First-principles data

Compound, Symmetry, System, Theory, Result, lab value
Hg2PbSTe2, P3m1, -, r2SCAN, volume 35 Å³ per atom, -
ordered Ge0.125Si0.875, Cm, input geometry with Cm symmetry, PBEsol, volume 20 Å³ per atom, -
CoRh2O4, Fd-3m, -, RPBE+U, largest spin moment on one atom 2.740 μB, "ordered moment = 3.11 μB (cubic spinel, for Co, 4 K, neutron powder diffraction)"
Ta2LaNaO6, P4/mmm, ε_biax = +1% in the (110) plane, PBEsol, strain normal to the (110) plane -1.008 %, -